First-principles data

ordered Sn0.5Si0.5O2 in Cmmm, orthorhombic
functional: PBE0
calculated electronic band gap: 4.85 eV

GeSeSn2Te2 in P3m1, trigonal, (11-20) face, 8.5 Å film
functional: HSE06@PBE
calculated electronic band gap: 0.89 eV

F3NaZn in Pnma, orthorhombic, (001) face, 10.8 Å film
functional: HSE06@PBE
calculated electronic band gap: 6.18 eV

O5TaV in P2/m, monoclinic
functional: r2SCAN
calculated electronic band gap: 1.10 eV

WSiC2 in P63mc, (11-20) surface, 4.7 Å film
functional: r2SCAN
calculated electronic band gap: 0.00 eV

ordered ZnS0.5Se0.5 in P6_3mc, hexagonal, (10-10) face, 6.8 Å film
functional: HSE06@PBE
calculated electronic band gap: 2.76 eV

ordered GeS0.5Se0.5 in Pmc2_1, orthorhombic, atomically thin sheet, 2 layers
functional: HSE06@PBE
calculated electronic band gap: 1.56 eV
expt.: bulk GeS0.5Se0.5 (alloy, Pnma): band gap 1.28 eV (optical absorption)

AsCo2Ga in P2_1, monoclinic, (100) face, 9.3 Å film
functional: r2SCAN
calculated electronic band gap: 0.00 eV

O2SZn3 in Cmc2_1, orthorhombic, (110) face, 5.1 Å film
functional: PBEsol
calculated electronic band gap: 2.07 eV

alpha-GeTe in R3m, rhombohedral, (11-20) face, 4.2 Å film
functional: HSE06@PBE
calculated electronic band gap: 0.97 eV
expt.: bulk GeTe (distorted rock salt, R3m): band gap 0.6 eV

GeO2, (001) surface slab, about 7 Å thick
functional: HSE06@PBE
calculated electronic band gap: 2.26 eV

PaSb2, (100) surface slab, about 9 Å thick
functional: HSEsol
calculated electronic band gap: 0.29 eV

AlInN2 in P4/mmm, (110) surface, 6.6 Å film
functional: revTPSS
calculated electronic band gap: 0.28 eV
expt.: Al0.5In0.5N (alloy, wurtzite, P63mc): optical gap 2.56 eV (film, sputtered on sapphire, degenerate n-type 10^20-10^21 cm-3, Burstein-Moss shifted)

Be2Mn in P63/mmc, (10-10) surface, 3.6 Å film
functional: PBE
remark: doubtful
calculated electronic band gap: 0.00 eV

AlO4V in I-4m2, tetragonal, (100) face, 7.4 Å film
functional: r2SCAN
calculated electronic band gap: 1.57 eV

ordered Ga0.4Al0.6Sb in Cm, monoclinic, (010) face, 6.6 Å film
functional: PBE
remark: doubtful: the gap is so narrow that the bands may be crossed or inverted
calculated electronic band gap: 0.08 eV

ordered Ga0.5Al0.5As0.5Sb0.5 in Cm, monoclinic, (010) face, 8.4 Å film
functional: HSE06@PBE
calculated electronic band gap: 1.54 eV

beta-O2Sb in C2/c, monoclinic
functional: HSE06
calculated electronic band gap: 3.46 eV
expt.: O2Sb (phase not stated): optical gap 2.95 eV (UV spectroscopy)

RuSeTe in P2_13, cubic
functional: r2SCAN
calculated electronic band gap: 0.56 eV

CrCsLiO4 in F-43m, cubic, (110) face, 14.5 Å film
functional: PBE0
remark: doubtful
calculated electronic band gap: 4.36 eV

ordered LuAl0.5Ga0.5O3 in R3, rhombohedral
functional: PBE
calculated electronic band gap: 4.02 eV

O12SnSr4Zr3 in P4/m, tetragonal
functional: LDA
calculated electronic band gap: 3.74 eV

Mo3Se8Ta in Cm, monoclinic
functional: LDA
calculated electronic band gap: 0.00 eV

In3PAsSb in Cm, (010) surface, 8.7 Å film
functional: PBEsol
calculated electronic band gap: 0.97 eV

BiLi2Mg in P4/mmm, tetragonal
functional: WC
calculated electronic band gap: 0.00 eV

Ni3Sb2Sn2 in C2/m, monoclinic, (001) face, 5.0 Å film
functional: LDA
calculated electronic band gap: 0.00 eV

AsGa3Sb2 in Imm2, orthorhombic
functional: PBE+D3(BJ)
calculated electronic band gap: 0.00 eV

MgO2Pt in R-3m, rhombohedral
functional: WC
calculated electronic band gap: 0.00 eV

Sn3SeTe2 in P-3m1, (10-10) surface, 15.1 Å film
functional: HSE06
calculated electronic band gap: 0.33 eV

HfN2OZr in Cm, monoclinic
functional: HSE06@PBE
calculated electronic band gap: 3.08 eV

ordered WS1.5Se0.5 in Cm, monoclinic
functional: HSE06@PBE
calculated electronic band gap: 1.33 eV

GeLaO8SiTa in I-4m2, tetragonal, (100) face, 6.9 Å film
functional: HSE06@PBE
calculated electronic band gap: 4.82 eV